DFT results

* Ni₂AuSn (space group Ama2, no. 40), at 4 GPa: HSE06 near-Fermi-level density of states (DOS, window half-width ≈ 0.2 eV) 0.408 states/eV per atom
* SrO2 (space group I4/mmm), at 9 GPa: LDA average volume per atom 12 Å³/atom [observed: SrO2 (I4/mmm) at ambient pressure: volume 13.76 Å³/atom (diffraction)]
* Pb4Ge3Sn (space group Amm2), at 1 GPa: PBEsol near-Fermi-level density of states (DOS, window half-width ≈ 0.2 eV) 0.206 states/eV per atom
* Cs₂SnF₆ (space group Fm3̄m, no. 225): PBEsol CBM effective mass 0.69 m_0
* LuBiAl₂O₆ (space group P4/mmm, no. 123): r2SCAN length of lattice vector a 5.246 angstrom, cell parameter along the c axis 3.702 angstrom, calculated density 8.701 g/cc, mean nearest-neighbour distance 2.004 angstrom
* La₂SbSe (space group Fd3̄m, no. 227): HSE06 (remark: doubtful: it includes the strain energy of another functional's geometry) energy relative to the ordered R3̄m structure -0.995 meV/atom
* CdGeAs₂ (space group P4̄m2, no. 115): PBEsol+D3 average volume per atom 24 Å³/atom
* WSb₄ (space group C2/c, no. 15): HSE06 theoretical bandgap 0.0 eV
* Y₂Li₂In (space group P4/mbm, no. 127), cell parameters taken from Y₂Cu₂In: HSE06 near-Fermi-level density of states (DOS, window half-width ≈ 0.2 eV) 0.940 states/eV per atom
* K2NiF4-type Ba₂ZrO₄, +2% uniaxial deformation along [001]: HSE06+BSE R(589 nm) 13.59 %, refractive index at 589 nm 2.167
* FeGa₄Al (space group I4/mcm, no. 140): TASK near-Fermi-level density of states (DOS, window half-width ≈ 0.4 eV) 0.363 states/eV per atom, spin polarisation in the vicinity of the Fermi level -38.06 %, maximum local spin moment 1.836 μB
* In4BNP4 (space group R3m), -1.2% uniaxial strain along [0001]: HSE06 theoretical bandgap 0.2 eV
* Hf₃Te₂ (space group I4/mmm, no. 139), biaxially strained by +1.2% in the (001) plane: HSE12 theoretical bandgap 0.0 eV
* CrSbO₄ (space group Cmmm, no. 65): SCAN heat of formation -2.1 eV per atom
* SnGe₃S₄ (space group Pmmm, no. 47): PET-MAD-S 1.6 (machine-learned potential) heat of formation -0.2 eV per atom
* ScZrNO2 (space group I212121), at 8 GPa: HSE06 theoretical bandgap 3.4 eV